CuPt-ordered InAlP2 (R3m) was studied in GLLB-SC, where its computed band gap equals 2.45 eV. In the lab, Al0.5In0.5P (alloy, F-43m) shows a smallest direct gap of 2.69 eV (film, 5 K).